{"formula": "manganese osmium oxide Mn₃OsO₆", "sg": "P1", "case": "element: Os", "xc": "PBEsol+U+V (U and V by linear response)", "Eg (PBEsol+U+V) [eV]": 1.63}
{"formula": "RbFeAl2F9", "sg": "Cmmm", "case": "element: Fe", "xc": "PBEsol+U+V (U and V by linear response)", "Eg (PBEsol+U+V) [eV]": 5.25}
{"formula": "manganese palladium fluoride MnPdF₄", "sg": "Pmn2₁", "case": "element: Pd", "xc": "PBEsol+U+V (U and V by linear response)", "Eg (PBEsol+U+V) [eV]": 3.13}
{"formula": "orthorhombic perovskite NaOsO₃", "case": "element: Os", "xc": "PBEsol+U+V (U and V by linear response)", "Eg (PBEsol+U+V) [eV]": 1.56, "measured": "band gap = 0.1 eV (extrapolated to 0 K, by optical conductivity)"}
{"formula": "Mn₇O₆F₂", "sg": "Imm2", "case": "element: Mn", "xc": "PBEsol+U+V (U and V by linear response)", "Eg (PBEsol+U+V) [eV]": 1.33}
{"formula": "Li₃Co₂(PO₄)(P₂O₇)", "sg": "P1", "case": "element: Co", "xc": "PBEsol+U+V (U and V by linear response)", "Eg (PBEsol+U+V) [eV]": 4.34}
{"formula": "tungsten molybdenum oxide W₂MoO₆", "sg": "P4₂/mnm", "case": "element: W", "xc": "PBEsol+U+V (U and V by linear response)", "Eg (PBEsol+U+V) [eV]": 0.74}
{"formula": "potassium sodium iridium oxide KNaIrO₄", "sg": "C2/c", "case": "element: Ir", "xc": "PBEsol+U+V (U and V by linear response)", "Eg (PBEsol+U+V) [eV]": 1.46}
{"formula": "iron orthotantalate", "sg": "I4₁md", "case": "element: Fe", "xc": "PBEsol+U+V (U and V by linear response)", "Eg (PBEsol+U+V) [eV]": 2.95}
{"formula": "chromium molybdenum oxide CrMoO₃", "sg": "R3̄", "case": "element: Mo", "xc": "PBEsol+U+V (U and V by linear response)", "Eg (PBEsol+U+V) [eV]": 3.41}
{"formula": "BaCoOS", "sg": "Cmcm", "xc": "PBEsol+U+V (U and V by linear response)", "Eg (PBEsol+U+V) [eV]": 2.55, "measured": "band gap = 1.3 eV (single crystal, 295 K, optical conductivity from reflectance)"}
{"formula": "iron gallium sulfide FeGaS₃", "sg": "Cm", "case": "element: Fe", "xc": "PBEsol+U+V (U and V by linear response)", "Eg (PBEsol+U+V) [eV]": 1.59}
{"formula": "rubidium vanadium bromide RbVBr₃", "sg": "P6₃/mmc", "case": "element: V", "xc": "PBEsol+U+V (U and V by linear response)", "Eg (PBEsol+U+V) [eV]": 4.25}
{"formula": "cesium vanadium fluoride CsVF₃", "sg": "P6₃/mmc", "case": "element: V", "xc": "PBEsol+U+V (U and V by linear response)", "Eg (PBEsol+U+V) [eV]": 4.09}
{"formula": "CsFeO2", "sg": "P63mc", "case": "element: Fe", "xc": "PBEsol+U+V (U and V by linear response)", "Eg (PBEsol+U+V) [eV]": 3.27}
{"formula": "beryllium manganese fluoride BeMnF₄", "sg": "I4₁/amd", "case": "element: Mn", "xc": "PBEsol+U+V (U and V by linear response)", "Eg (PBEsol+U+V) [eV]": 5.79}